Simulation summary

Task: estimate the DFT (PBE) result for AuAlSSe (Cc).
Answer: atomic volume 23.9 A^3/atom

Task: estimate the DFT (PBEsol) result for HfMnO₂S₂ (Cmmm) (16 GPa).
Answer: atomic volume 13.0 A^3/atom

Q: What does DFT (PBE) give for potassium metatantalate (KTaO₃) (R3̄)?
A: The atomic volume is 15.8 A^3/atom.
In experiments on KTaO3 (Pm-3m), the volume is 12.69 Å³/atom (298 K, diffraction).

Task: estimate the DFT (LDA) result for V₂W₃C₂N₃ (Pm).
Answer: atomic volume 9.3 A^3/atom